DFT results

bixbyite In2O3 [Ia-3] by r²SCAN -> V/N 13.1 Å^3/atom [measured: volume = 12.94 Å³/atom (diffraction)]
NbLiSe3 [C2/m] by GGA-PBEsol -> D_calc 5.299 g cm⁻³, avg. NN distance r_NN 2.573 Å, unit-cell edge length a 6.281 Å, b lattice parameter 10.80 Å, c-axis lattice parameter 6.575 Å, ∠(a, c) of the conventional cell 108.8 degrees
NbVS4 [Cmmm] by DFT-LDA -> DOS within ~0.2 eV of E_F 0.639 states/eV per atom
wurtzite indium nitride, +1% equibiaxial strain in (0001) by MACE-MPA-0 (machine-learned potential) -> lowest Γ-point phonon frequency excluding acoustic modes (imaginary reported as negative) 92.38 cm-1
m-lanthanum niobate, (001) biaxial strain, ε_∥ = +3%, ε_⊥ = 0 by CHGNet 0.3.0 (machine-learned potential) -> strain energy 14.29 meV/atom, mean in-plane stress (negative in compression) 5.213 GPa
Sr2TiTaO6 [P4/mmm] by GGA-PBE -> unit-cell edge length a 4.011 Å, c-axis lattice parameter 8.034 Å, D_calc 6.423 g cm⁻³, avg. NN distance r_NN 2.149 Å, minimum first-shell distance around Sr 2.727 Å, longest Sr–neighbour distance in the first coordination sphere 2.955 Å
Sn4Ni3 [C2/m], +0.5% axial strain in the [010] direction by GGA-PBE -> DOS within ~0.2 eV of E_F 0.445 states/eV per atom, strain energy 0.130 meV/atom, uniaxial stress (tension positive) 0.477 GPa
rhombohedral germanium telluride by PW91 -> lowest Γ-point phonon frequency excluding acoustic modes (imaginary reported as negative) 91.28 cm-1
ice VIII (H2O) [I41/amd], -1% biaxial strain in the (001) plane by CHGNet 0.3.0+D3(BJ) (machine-learned potential) -> strain energy 0.272 meV/atom, mean in-plane stress (negative in compression) -0.717 GPa
ordered Cd0.5Zn0.5Te [R3m] by DFT-LDA (remark: without LO-TO splitting) -> top zone-centre optical mode 184 cm-1
body-centered tetragonal zinc oxide by GGA-PBE -> lowest Γ-point phonon frequency excluding acoustic modes (imaginary reported as negative) 54.39 cm-1
In5Sb4Bi [R3m] by PBE+D3(BJ) -> V/N 36.0 Å^3/atom
MgZnO2 [P3m1] by DFT-LDA -> lowest Γ-point phonon frequency excluding acoustic modes (imaginary reported as negative) 134.4 cm-1, ⟨ε_∞⟩ 3.712
gallium selenide, nanosheet, both in-plane lattice constants changed by +1% by HSE06@PBE -> calculated VBM–CBM gap 2.76 eV
ZrCu2P2 [P-3m1], -0.8% equibiaxial strain in (0001) by MACE-MPA-0 (machine-learned potential) -> strain energy 1.548 meV/atom, mean in-plane stress (negative in compression) -2.016 GPa
calcium hydride [Fm-3m] by GGA-PBE -> calculated minimum direct band gap 2.872 eV